DFT-PBEsol gives HgZnTe2 in R3m (-1.2% biaxial strain in the (0001) plane) a strain energy of 2.395 meV atom⁻¹ and an average of the two in-plane principal stresses (tension taken as positive) of -1.006 GPa.
DFT-PBE predicts that ordered LaW0.5Mo0.5N3 in Pmm2 (uniaxial strain ∥ [010]: +2.4%, transverse dimensions constant) has a mean NN distance of 2.025 Å, a d_min(N–first shell) of 1.765 Å and a longest N–X distance (X = first-shell neighbor) of 2.053 Å.
DFT-PBE predicts that ordered Ge0.9Sn0.1 in R3m has a shear modulus (VRH average) of 37.91 GPa, a Hill-averaged Young's modulus of 92.51 GPa, an elastic constant C11 of 109.2 GPa, an elastic constant C12 of 31.99 GPa, an elastic constant C13 of 23.82 GPa and an elastic constant C33 of 118.0 GPa.
DFT-PBEsol predicts that Y2TlP3 in P-6m2 has a crystallographic density D_x of 5.809 g/cm^3, a mean NN distance of 2.803 Å, a unit-cell edge length a of 3.943 Å, a c-axis lattice parameter of 10.09 Å and a mean distance between the thallium site and the 6 closest atoms of 2.855 Å.
DFT-PBE predicts that ordered CdS0.2Se0.4Te0.4 in R3m (+1% strain applied along the [0001] axis) has a mean atomic volume of 32 A^3/atom.
DFT-PBE gives YHg in Pm-3m (remark: without LO-TO splitting) a maximum zone-center phonon frequency (no LO-TO splitting) of 93 1/cm.
SevenNet-l3i5 (machine-learned potential) gives ZnGaAlO4 in Imma (biaxial ε_∥ = +1.2%, (001) plane) a mean atomic volume of 10 A^3/atom.
PET-MAD-S 1.6 (machine-learned potential) gives Na2Zr3Cl8 in R3m a mean atomic volume of 24 A^3/atom.
DFT-r2SCAN gives Au3In in P-6m2 a calculated energy gap of 0.0 eV.
PET-OMat-S+D3(BJ) (machine-learned potential) gives Pb3HgSe4 in Pm a mean atomic volume of 34 A^3/atom.
DFT-PBEsol gives TiNbCoAl3 in Amm2 a total magnetic moment per atom of 0.1 μB per atom.
DFT (LDA) gives WNbSSe3 in P3m1 a DOS near E_F (about ±0.2 eV) of 0.488 states/eV per atom.
SevenNet-l3i5 (machine-learned potential) gives Ge3Si2C in I-4m2 a bulk modulus of 91 GPa.
DFT-PBEsol predicts that Ti2CSi in R-3m (+1.5% biaxial strain in the (10-10) plane) has a unit-cell edge length a of 3.014 Å, a c-axis lattice parameter of 19.58 Å, a crystallographic density D_x of 4.340 g/cm^3, a mean NN distance of 2.251 Å, a d_min(C–first shell) of 2.094 Å and a longest C–X distance (X = first-shell neighbor) of 2.113 Å.
DFT-r2SCAN gives ZrSi5C6 in P3m1 a harmonic mean of the directional hole effective masses of 0.838 m_0.
WC predicts that NiCu2Ru in P4/mmm has a total magnetic moment per atom of 0.4 μB per atom.
DFT-PBE gives ordered In0.75Ga0.25As in Pmmm (at p = 3 GPa) a DOS near E_F (about ±0.2 eV) of 0.394 states/eV per atom.
DFT (LDA) predicts that Y3ScO6 in Cmc21 (remark: doubtful: it includes the strain energy of another functional's geometry) has a total-energy difference E − E_P3m1 of -26.81 meV atom⁻¹.
PBE+D3(BJ) gives ordered In0.5Ga0.5S0.375Se0.625 in P3m1 (+2.25% [1-100]/[0001] shear strain) a strain energy of 0.356 meV atom⁻¹ and a τ of 0.194 GPa.
WC predicts that NaLaHf2O6 in I-42m has a mean atomic volume of 13 A^3/atom.
PBE+D3 gives BaSrAl7Ge in P4mm (biaxial ε_∥ = +3%, (001) plane) a DOS near E_F (about ±0.2 eV) of 0.339 states/eV per atom.
r²SCAN+rVV10 predicts that CdHgPCl in Pmm2 ((010) in-plane biaxial strain of +2.4%, no out-of-plane cell relaxation) has a CBM effective mass of 0.21 m_0.
PBE+D3(BJ) gives HfSn3S3Se5 in Pm an E_f of -0.7 eV/atom.
DFT-PBEsol gives InGaSbBi in R3m (biaxial ε_∥ = +1.5%, (10-10) plane) a c-axis lattice parameter of 22.74 Å, a crystallographic density D_x of 6.346 g/cm^3, a mean NN distance of 2.765 Å, a d_min(In–first shell) of 2.846 Å, a longest In–X distance (X = first-shell neighbor) of 2.864 Å and a (10-10) out-of-plane strain of -1.308 %.
DFT-PBE predicts that HfTaCSn in Pmm2 has a DOS near E_F (about ±0.2 eV) of 0.677 states/eV per atom and a ⟨v_F⟩ of 3.150 10⁵ m/s.
HSE06@PBE gives strontium aluminum tantalate in P4/mmm a calculated E_g^dir of 3.550 eV.
HSE06@PBE gives CdZn2HgSe2Te2 in Cmm2 (+6.75% shear strain between [010] and [100]) a calculated energy gap of 0.9 eV.
GFN1-xTB (tight binding) gives MnP-type NiSi in Pnma (remark: doubtful: it relaxed to a cell whose proportions differ from the given one's by over 8%) a mean atomic volume of 14 A^3/atom. In the lab, it shows a volume of 12.09 Å³/atom (diffraction).
DFT-PBE gives Cs4SnO4 in C2/c an E_f of -1.5 eV/atom.
WC gives a 2D form of TaSnS2Se2 an electron work function of 5.5 eV.
DFT-PBE predicts that W3Mo4 in Fmmm (biaxial ε_∥ = +1.6%, (001) plane) has a longest W–X distance (X = first-shell neighbor) of 2.793 Å and a (001) out-of-plane strain of -1.401 %.
DFT (LDA) gives ordered InSe0.75S0.25 in P3m1 a mean atomic volume of 27 A^3/atom.